Simulation summary

Task: estimate the r2SCAN+rVV10 result for orthorhombic LaRhIn₂ in Cmcm, No. 63.
Answer: enthalpy of formation -0.77 eV/atom

Task: estimate the a fit to the RPA's screening (on r2SCAN's bands) result for orthorhombic Mg₇SiN₆ in Ibam, No. 72.
Answer: screening wavenumber 1.32 Å⁻¹

Q: What does r2SCAN's bands fitted to HSE06's (with spin-orbit coupling) give for hexagonal CaIn₂P₂ in P6₃/mmc, No. 194 (temperature: 600, bands: hse06, carriers: holes, doping: 19)?
A: The bandgap of the input band structure (HSE06 with SOC) is 1.16 eV.

Q: What does r2SCAN's bands fitted to HSE06's (with spin-orbit coupling) give for MgGeP2 in I-42d?
A: The bandgap of the input band structure (HSE06 with SOC) is 2.11 eV.

Task: estimate the HSE06 result for β′-arsenic telluride.
Answer: theoretical E_g 0.62 eV
In experiments on As2Te3 (alpha, monoclinic, C2/m), the band gap is 0.46 eV.

Task: estimate the r2SCAN+rVV10 result for orthorhombic CsLa₂AgS₄ in Cmcm, No. 63.
Answer: bulk modulus B_0 49 GPa

Task: estimate the HSE06 result for monoclinic W₁₇O₄₇ in P2/m, No. 10.
Answer: maximum local magnetic moment 0.27 μB and magnetization 0.03 T

Q: What does r2SCAN, harmonic give for orthorhombic Zn₂NCl in Pna2₁, No. 33?
A: The min ω_opt(Γ) (r2SCAN, < 0 if imaginary) is -9 1/cm, the r2SCAN frequency of the highest-lying Γ phonon before the LO-TO correction is 726 1/cm, the min. cell-doubling phonon freq. (r2SCAN, imaginary as negative) is 15 1/cm and the r²SCAN maximum phonon frequency ω_max is 765 1/cm.